First-principles data

Ag1 In1 Pd1 Zn1 [F-43m, #216]; HSE12; lowest ω_opt(Γ) (< 0 if imaginary) 99.25 1/cm
Al3 Ru1 Ti1 W1 [Amm2, #38]; SevenNet-0 (machine-learned potential); lowest ω_opt(Γ) (< 0 if imaginary) 62.80 1/cm
As2 Co2 Hf1 Zr1 [P-4m2, #115], constrained to the HfZrIr₂As₂ lattice; hybrid DFT (HSE06); lowest ω_opt(Γ) (< 0 if imaginary) 101.5 1/cm
Ag1 Na1 Rb2 Se4 Ti1 [C222, #21], at 8 GPa; DFT (r2SCAN); lowest ω_opt(Γ) (< 0 if imaginary) 18.11 1/cm; ε_∞ (isotropic average) 5.245; directionally averaged long-wavelength refractive index 2.290
Ti2MoVN4 [P3m1], on the lattice of Cr2MoVN4; MACE-MPA-0 (machine-learned potential); lowest ω_opt(Γ) (< 0 if imaginary) 147.3 1/cm
MgPb2S3 [Immm]; DFT (r2SCAN); lowest ω_opt(Γ) (< 0 if imaginary) -95.20 1/cm
Hg1 S2 Zn1 [Pmn2₁, #31]; DFT (r2SCAN); lowest ω_opt(Γ) (< 0 if imaginary) 22.43 1/cm
AlGa3N4 [Pmm2]; BEEF-vdW; lowest ω_opt(Γ) (< 0 if imaginary) 140.1 1/cm
BaPtTe [P-6m2]; PET-OMat-S (machine-learned potential); lowest ω_opt(Γ) (< 0 if imaginary) 47.74 1/cm
AlB2N3 [P3m1], -1% biaxial strain in the (11-20) plane; DFT (PBEsol); lowest ω_opt(Γ) (< 0 if imaginary) 231.8 1/cm; average κ_L at 300 K 128.6 W/(m K); in-plane (⊥ c) lattice thermal conductivity at 300 K 148.2 W/(m K); lattice thermal conductivity parallel to c (300 K) 89.19 W/(m K); lattice thermal conductivity (κ_xx + κ_yy + κ_zz)/3 at 300 K with one isotope per element 138.2 W/(m K)
CuInO2 [R-3m], on the lattice of CuTlO2; DFT (r2SCAN); lowest ω_opt(Γ) (< 0 if imaginary) 121.5 1/cm
AlB2-type yttrium disilicide, +0.8% uniaxial deformation along [0001]; DFT (PBEsol); lowest ω_opt(Γ) (< 0 if imaginary) 132.9 1/cm
In5Al3P8 [Cm], on the lattice of In5Al3As8; DFT (PBEsol); lowest ω_opt(Γ) (< 0 if imaginary) 50.71 1/cm
Au2 Ba1 [P6/mmm, #191], constrained to the BaCu₂ lattice; DFT (LDA); lowest ω_opt(Γ) (< 0 if imaginary) -72.26 1/cm
Al2 Cu1 Pd1 [P4/mmm, #123]; rev-vdW-DF2; lowest ω_opt(Γ) (< 0 if imaginary) 73.86 1/cm
M-type lutetium tantalate, -1% uniaxial deformation along [001]; DFT (r2SCAN); lowest ω_opt(Γ) (< 0 if imaginary) 103.7 1/cm; ε_∞ (isotropic average) 4.407; directionally averaged long-wavelength refractive index 2.099; vs experiment: unstrained LuTaO4 (M'-type fergusonite, P2/a, P2/c): electronic permittivity = 4.18 (ceramic, 300 K, infrared reflectivity fit)